How well do first-principles methods describe Sc7CBr12 (R3)?

Lattice constant a
- expt.: 13.628 Å (single crystal, X-ray diffraction)
- calculated, DFT (r2SCAN): 13.76 Å

Lattice constant c
- expt.: 9.203 Å
- calculated, DFT (r2SCAN): 9.239 Å